Computed values

c-boron arsenide, based on the r2SCAN crystal structure
functional: AFQMC, under hydrostatic pressure
remark: in a supercell of 8 atoms, carried to the infinite crystal by the RPA
bulk modulus: 145 GPa
experimental value: bulk modulus = 148 GPa (zinc blende)

D022 niobium trialuminide
functional: HSE06
formation energy: -0.52 eV per atom